According to PBEsol, monoclinic ordered Cd0.25Hg0.25Zn0.5Te [Pm, #6] has a theoretical density of 6.393 g/cc, an average nearest-neighbor distance ⟨dNN⟩ of 2.671 Å, an a-axis lattice constant of 6.278 Å, a b-axis length of 4.433 Å, a lattice parameter c of 8.904 Å and an angle β between the conventional lattice vectors a and c of 90.03 °.
At the optB86b-vdW level, Ni12SnSi3 [P4/mmm] shows a density of states N(E) averaged over approximately EF ± 0.4 eV of 0.659 states/eV per atom.
At the HSE06 level, monoclinic CSi9Sn4 [Cm, #8] (-1.6% uniaxial strain along [001]) shows an E_strain of 2.868 meV atom⁻¹ and a uniaxial stress (tension positive) of -2.624 GPa.
According to rev-vdW-DF2, rhombohedral La2STe2 [R-3m, #166] (-1.5% biaxial strain in the (0001) plane) has a me* of 0.45 m_e.
According to PBEsol, tetragonal BaFeMnP2 [I-4m2, #119] has an atomic volume of 17.5 Å³ per atom.
According to PBEsol, trigonal As2Ga2InSb [P3m1, #156] has a lowest optical-branch frequency at the BZ center (negative for an imaginary mode) of 26.94 cm^-1.
According to HSE06, rhombohedral BaCl6Ni [R-3m, #166] (at 1 GPa) has a calculated Eg^dir of 0.963 eV and a median ħω of optical transitions of 2.872 eV.
At the r2SCAN level, tetragonal Ag3CoNi12 [P4/mmm, #123] shows a net magnetization of 0.60 Bohr magnetons per atom.
At the PBEsol level, CaB4O7 [Cmcm] (+3.6% biaxial strain in the (001) plane) shows a direction-averaged hole mass mh (harmonic mean) of 2.648 m_e, an E_strain of 24.83 meV atom⁻¹ and an average in-plane normal stress (+ tensile, − compressive) of 12.43 GPa.
According to r2SCAN, BaSrGe2Se4 [P2/m] has a Ge-site bond length averaged over the 6 nearest neighbours of 2.926 Å.
Experiment gives CSi (P63mc) a volume of 10.36 Å³/atom (6-layer polytype, diffraction). At the PET-OMAD-S (machine-learned potential) level, moissanite-6H (CSi) shows an atomic volume of 10.3 Å³ per atom.
At the PBEsol level, Mg3Cu2Zn2P4 [P-3m1] (-0.8% uniaxial strain along [11-20]) shows a calculated band-gap energy of 0.00 eV.
According to HISS, orthorhombic CrMo6V [Cmmm, #65] has an atomic volume of 14.5 Å³ per atom.
According to PBEsol, orthorhombic Al3CuRh4 [Pmmm, #47] (at 4.5 GPa) has an atomic volume of 12.7 Å³ per atom.
At the HSE06 level, ScGa2 [P6/mmm] (remark: doubtful: it includes the strain energy of another functional's geometry) shows a formation energy per atom of -0.61 eV/atom.
According to PBEsol+DMFT, tetragonal CsMnOSe [P4/nmm, #129] (on the lattice of TlMnOSe) has a largest local d moment surviving at long times in the paramagnet of 4.196 μ_B and a max. instantaneous d moment of 4.305 μ_B.